- RuGe2 [C2/m], -0.5% uniaxial strain along [100]: HSE06 hybrid DFT volume 15 Å³ per atom
- Y6C3Se2S [C2/m], +1.5% biaxial strain in the (001) plane: GGA-PBEsol volume 20 Å³ per atom
- Ti3Fe2Zn [P4/mmm]: MACE-MPA-0 (machine-learned potential) volume 14 Å³ per atom
- LaPtSbO6 [P312], -0.8% biaxial strain in the (0001) plane: r2SCAN meta-GGA volume 14 Å³ per atom
- CoPdFe₂Mn₂ [P2/m, no. 10]: GGA-PBEsol (remark: doubtful) volume 11 Å³ per atom
- rutile SnO₂, at 10 GPa: GGA-PBEsol volume 12 Å³ per atom [experimental value: SnO2 (P42/mnm) at ambient pressure: volume = 11.92 Å³/atom (diffraction)]
- Li2MgH4 [I4/mmm]: r2SCAN meta-GGA volume 10 Å³ per atom
- W₂TaB₆ [R-3m, no. 166]: r2SCAN+SOC volume 9 Å³ per atom
- Be3Zn3S4Te2 [P3m1]: r2SCAN meta-GGA volume 20 Å³ per atom
- AgNb₅ [P4/mmm, no. 123]: TM volume 18 Å³ per atom
- Al2Se3 [Cc], +2% biaxial strain in the (001) plane: r2SCAN meta-GGA volume 26 Å³ per atom [experimental value: unstrained Al2Se3 (Cc): volume = 24.63 Å³/atom (diffraction)]
- Pb₄Se₂STe [Cm, no. 8]: GGA-PBEsol volume 29 Å³ per atom